Yb4Rh7Ge6 (Im-3m): theory against experiment

Volume
- calculated, r²SCAN: 16.97 Å³/atom
- lab: 16.53 Å³/atom (diffraction)